* Sr3MnVO7 (Amm2): r2SCAN meta-GGA maximum local spin moment 3.360 μ_B
* calcium-ferrite-type V₂CaO₄: PBE+U maximum local spin moment 1.900 μ_B [measured: ordered moment = 1.06 μB (for V, at 4.2 K, by neutron diffraction, on a polycrystal)]
* CoTiLiNaO₄ (No. 8), +4.5% [001]/[010] shear strain: PW91 maximum local spin moment 2.515 μ_B
* MgCo2O3 (P3m1): BLYP maximum local spin moment 2.399 μ_B
* FeCsS₂ (No. 71): DFT (PBEsol) maximum local spin moment 2.820 μ_B
* AgP2VSe6 (C2): r2SCAN+rVV10 maximum local spin moment 1.939 μ_B
* Pd₂EuGe₂ (No. 129), biaxially strained by +1.5% in the (110) plane: PW91 maximum local spin moment 6.673 μ_B
* FeScCl₆, free-standing 2D crystal, in-plane strain: +2%, biaxial: PW91 maximum local spin moment 3.888 μ_B
* CoF₂ (No. 136), biaxially strained by +1.6% in the (001) plane: r2SCAN+rVV10 maximum local spin moment 2.623 μ_B, E(ε) − E(0) 2.707 meV atom⁻¹, half-trace of the in-plane stress tensor (compression negative) 2.327 GPa [measured: unstrained CoF2 (rutile, P42/mnm): ordered moment = 2.57 μB (powder, for Co, neutron diffraction)]
* CoBaGe₂O₆ (No. 15): r2SCAN meta-GGA maximum local spin moment 2.700 μ_B